cubic BaMoO₃ by r2SCAN-L -> cell volume per atom 13.3 Å3/atom
RuNbO₄ (P4̄2₁m, tetragonal) by r2SCAN+D3(BJ)-ATM -> cell volume per atom 11.0 Å3/atom
Cd₂Zn₄S₂Te₃Se (Cm, monoclinic) by PET-MAD-S 1.6 (machine-learned potential) -> cell volume per atom 26.4 Å3/atom
Ga₃Al₂As₃PSb (C2, monoclinic) by GGA-PBEsol -> cell volume per atom 23.4 Å3/atom
TiTaWRu (P4mm, tetragonal) by r²SCAN -> cell volume per atom 15.7 Å3/atom
SrMgCdSbBi (Cm, monoclinic) by r²SCAN -> cell volume per atom 31.4 Å3/atom
Ga₃SiCN₃ (Pm, monoclinic) by r²SCAN -> cell volume per atom 11.1 Å3/atom
Pd₃Ni₃Ge₂Si (P6̄2m, hexagonal) by GGA-PBEsol -> cell volume per atom 12.9 Å3/atom
Ti₂BN (Cmcm, orthorhombic) by GGA-PBEsol -> cell volume per atom 9.9 Å3/atom
Ba₂CoB₂O₆ (C2/m, monoclinic) by HSE (remark: not the ground state) -> cell volume per atom 12.7 Å3/atom
U2SbN2 (P-3m1) by MACE-MPA-0 (machine-learned potential) -> cell volume per atom 18.7 Å3/atom; vs experimental value: U2SbN2 (I4/mmm): volume 18.67 Å³/atom (diffraction)
In₂AlAs₃ (Cmc2₁, orthorhombic) by HSE -> cell volume per atom 26.4 Å3/atom
K₃RbCdP₂ (R3m, rhombohedral) by PET-OMat-S (machine-learned potential) -> cell volume per atom 38.1 Å3/atom
Na₃Ba₃AsSb₂ (P6̄2m, hexagonal) by HSE -> cell volume per atom 33.9 Å3/atom
Pd4Ag5 (I4/mmm) by r²SCAN -> cell volume per atom 16.1 Å3/atom
BaSr₃Mg₂S₄Br₄ (Amm2, orthorhombic) by HSE -> cell volume per atom 27.7 Å3/atom
AgCu6 (Immm) by EAM (force field) -> cell volume per atom 12.7 Å3/atom
RhBi4 (P4/nbm) by GGA-PBEsol -> cell volume per atom 26.5 Å3/atom
Rb₂NbO₃F (I4mm, tetragonal) by GGA-PBEsol -> cell volume per atom 16.4 Å3/atom
LaRhSb₂ (P4/nmm, tetragonal) by r2SCAN+D3(BJ) -> cell volume per atom 24.8 Å3/atom
Fr₂Na₃Br₅ (C2/m, monoclinic) by PET-MAD-S 1.6 (machine-learned potential) -> cell volume per atom 36.2 Å3/atom
LiCdTi₂Al₂Ga₂ (Fmm2, orthorhombic) by MACE-MPA-0 (machine-learned potential) -> cell volume per atom 16.1 Å3/atom
TiSn₂S₂Se₄ (C2/m, monoclinic) by r2SCAN+D3(BJ) -> cell volume per atom 24.0 Å3/atom
La2Ru2GeSi (P4mm) by HSE12 -> cell volume per atom 21.8 Å3/atom